Crystal  Symmetry  System  experiment  Theory  Remark  Result
NiC<sub>2</sub>N<sub>2</sub>SeS  Cm, No. 8  -1.5% uniaxial strain along [010]  -  r2SCAN+rVV10  -  lattice constant a 10.53 Å; lattice constant b 3.634 Å; lattice constant c 6.133 Å; density 3.220 g/cm³; mean distance to the nearest neighbour 1.433 Å; shortest distance from N to its first shell of neighbours 1.162 Å
K<sub>2</sub>TeCl<sub>4</sub>I<sub>2</sub>  I4/m, No. 87  -  -  r2SCAN  -  volume 34.9 Å³/atom
Mo<sub>5</sub>NbRh<sub>2</sub>  P-4m2, No. 115  on the lattice of Ta5NbRh2  -  HSE06  -  calculated band gap 0.00 eV
CaSn<sub>2</sub>Sb  P4/mmm, No. 123  -4.5% biaxial strain in the (001) plane  -  PBEsol  doubtful  mean Fermi velocity 8.369 10⁵ m/s; energy relative to the unstrained cell 30.07 meV/atom
In2O3  Pbcn  +1.5% uniaxial strain along [010]  unstrained In2O3 (Ia-3): refractive index 2.093 (at 589.3 nm, minimum-deviation prism); unstrained In2O3 (bixbyite, Ia-3): electronic permittivity 4.6  r2SCAN  -  lowest optical phonon at the zone centre (negative if imaginary) 96.84 cm⁻¹; mean electronic relative permittivity 4.713; long-wavelength refractive index (mean over directions) 2.171
In<sub>7</sub>NP<sub>6</sub>  I-4m2, No. 119  -  -  GFN1-xTB (tight binding)  -  shear modulus (Hill average) 24.44 GPa; Young's modulus (Hill average) 65.40 GPa; elastic constant C11 107.6 GPa; elastic constant C12 41.34 GPa; elastic constant C13 54.56 GPa; elastic constant C33 89.65 GPa
ordered OsSi<sub>0.75</sub>Ge<sub>0.25</sub>  R3, No. 146  -  -  SCAN  -  mean electron mass 1.54 m_e
NbP<sub>2</sub>  C2/m, No. 12  -0.5% biaxial strain in the (001) plane  -  HSEsol  -  calculated band gap 0.00 eV
NiInSn  I4/mmm  on the lattice of NiAuSn  -  r2SCAN  without LO-TO splitting  top optical phonon 225 cm-1
ordered Mg<sub>0.375</sub>Cd<sub>0.125</sub>Zn<sub>0.5</sub>Te  P3m1, No. 156  -  -  HSE06  -  calculated band gap 1.92 eV
CaCuZnAl  R3m, No. 160  -  -  vdW-DF3-opt2  -  density of states within about 0.2 eV of the Fermi level 0.424 states/eV per atom; mean Fermi velocity 6.618 10⁵ m/s
CaLaIrZn  Amm2, No. 38  -  -  PBEsol  -  density of states within about 0.2 eV of the Fermi level 0.704 states/eV per atom; mean Fermi velocity 3.459 10⁵ m/s; shear modulus (Hill average) 26.51 GPa; Young's modulus (Hill average) 69.72 GPa; Drude plasma energy (mean over directions) 3.417 eV; resistivity times mean free path, ρλ (mean over directions) 18.09 10⁻¹⁶ Ω m²
B2 PdAl  -  -1.2% biaxial strain in the (001) plane  -  EAM (force field)  -  lowest optical phonon at the zone centre (negative if imaginary) 201.4 cm⁻¹
MoMn<sub>2</sub>Si  Fm-3m, No. 225  -  -  LDA  -  volume 11.5 Å³/atom
B<sub>7</sub>NSb<sub>6</sub>  I-4m2, No. 119  -  -  HSE06  -  energy of formation 0.55 eV/atom
Ca2IrNi  R3m  -  -  vdW-DF2  -  net moment 0.00 μB/atom
alpha-MoTe<sub>2</sub>  -  +3% shear strain between [1-100] and [0001]  unstrained MoTe2 (2H, P63/mmc): band gap 0.88 eV (300 K, infrared measurement at ambient conditions)  GW (G0W0@PBEsol)  -  calculated band gap 0.96 eV
MgZn<sub>2</sub>O<sub>3</sub>  I-4m2, No. 119  at 4 GPa  -  PBEsol  -  volume 11.5 Å³/atom
K<sub>4</sub>NaAg<sub>3</sub>O<sub>4</sub>  I-42m, No. 121  -  -  PBEsol  -  energy of formation -0.65 eV/atom
AuRhO<sub>2</sub>  R-3m, No. 166  -  -  r2SCAN  -  bulk modulus 189 GPa
Pd<sub>2</sub>AgZn  P4/mmm, No. 123  -  -  HSE06  -  lowest optical phonon at the zone centre (negative if imaginary) 108.2 cm⁻¹
HgAl<sub>2</sub>Se<sub>2</sub>  R-3m, No. 166  -  -  PBEsol  doubtful: it relaxed to a cell whose proportions differ from the given one's by over 8%  energy of formation -0.48 eV/atom
BeZn<sub>3</sub>TeS<sub>3</sub>  R3m, No. 160  -  -  PBEsol  -  bulk modulus 72 GPa
GaAlPSb  Pmc21  on the lattice of GaAlAsSb  -  HSE06  -  lowest optical phonon at the zone centre (negative if imaginary) 62.51 cm⁻¹
CaO2  Immm  -1.5% biaxial strain in the (100) plane  -  PBEsol  -  volume 12.4 Å³/atom
PdInSn  P4<sub>2</sub>/mmc, No. 131  -  -  PBEsol  -  volume 21.8 Å³/atom
CaMgGa2Al  I-4m2  -  -  HSE06  doubtful: it includes the strain energy of another functional's geometry  energy of formation -0.38 eV/atom
Mn<sub>3</sub>Pt<sub>2</sub>  P4/mmm, No. 123  +2% uniaxial strain along [100]  -  AM05  not the ground state; doubtful  density of states within about 0.2 eV of the Fermi level 0.777 states/eV per atom; spin polarisation near the Fermi level 10.80 %; largest spin moment on one atom 3.674 μB
Te  R-3, No. 148  at 1.5 GPa  Te (P3121) at ambient pressure: volume 33.99 Å³/atom (diffraction)  WC  -  volume 32.2 Å³/atom
Ga4Al3As3Sb4  R3m  -  -  PET-OMAD-S (machine-learned potential)  -  bulk modulus 54 GPa
BAl<sub>6</sub>P<sub>6</sub>As  R3m, No. 160  -  -  HSE06  -  calculated smallest direct gap 1.423 eV
Zr3SSe5  P3m1  -  -  r2SCAN+D3(BJ)  -  volume 25.1 Å³/atom